Calculated properties

- Sc2Se3 (No. 62), under biaxial strain of +1.5% in the (001) plane: SevenNet-0 (machine-learned potential) cell volume per atom 22 A^3/atom
- Al6Si5 (No. 167): r2SCAN cell volume per atom 19 A^3/atom
- Al3Ru (No. 164): PBEsol cell volume per atom 15 A^3/atom
- zinc-blende GaN (F-43m), -3% biaxial strain in the (110) plane: r2SCAN cell volume per atom 11 A^3/atom [experiment: unstrained GaN (P63mc): volume = 11.52 Å³/atom (diffraction)]
- ZrHfBa2O6 (No. 225), under biaxial strain of -3% in the (001) plane: BEEF-vdW cell volume per atom 14 A^3/atom
- Hf3Si3N8 (No. 166): HISS+SOC cell volume per atom 11 A^3/atom
- OsSbS (No. 14): PET-OMat-S (machine-learned potential) cell volume per atom 19 A^3/atom
- PdFe (No. 141), under biaxial strain of +1% in the (001) plane: PET-OMat-S (machine-learned potential) cell volume per atom 14 A^3/atom
- SnCdAs2 (No. 115), under biaxial strain of -1.2% in the (001) plane: PBEsol cell volume per atom 28 A^3/atom
- Ti2Pt2TlSb (I-42d): r2SCAN cell volume per atom 20 A^3/atom
- BaAuAgSn2 (F222): PBEsol cell volume per atom 26 A^3/atom
- ZnCo2V (No. 123): OFR2 cell volume per atom 11 A^3/atom
- La4Au2Zn5Ag (Fmm2): PBEsol cell volume per atom 22 A^3/atom
- PtCaGeSi2 (No. 107): optB88-vdW cell volume per atom 19 A^3/atom
- Be2KBO3F2 (No. 155), under biaxial strain of -2.25% in the (10-10) plane: rMS-RPBEl cell volume per atom 13 A^3/atom [experiment: unstrained Be2KBO3F2 (R32): volume = 11.78 Å³/atom (diffraction)]
- AlGaCu2Se4 (No. 82): HSE06 cell volume per atom 22 A^3/atom
- YOBr (No. 166): HSE06+D3(BJ) cell volume per atom 20 A^3/atom
- CdPb4S3Se2 (No. 107): optB88-vdW cell volume per atom 28 A^3/atom
- Al3Cu3Rh2 (No. 189): PBEsol cell volume per atom 13 A^3/atom
- GeC (No. 166): r2SCAN cell volume per atom 12 A^3/atom
- Fe5Hf (No. 10): PBEsol (remark: doubtful: it relaxed to a cell whose proportions differ from the given one's by over 8%) cell volume per atom 12 A^3/atom
- GaAlAsBi (R3m): PBEsol cell volume per atom 27 A^3/atom
- TiBaO3 (No. 148): SOGGA cell volume per atom 14 A^3/atom [experiment: TiBaO3 (R3m): volume = 12.84 Å³/atom (diffraction)]
- AlZr2 (No. 140): r2SCAN cell volume per atom 21 A^3/atom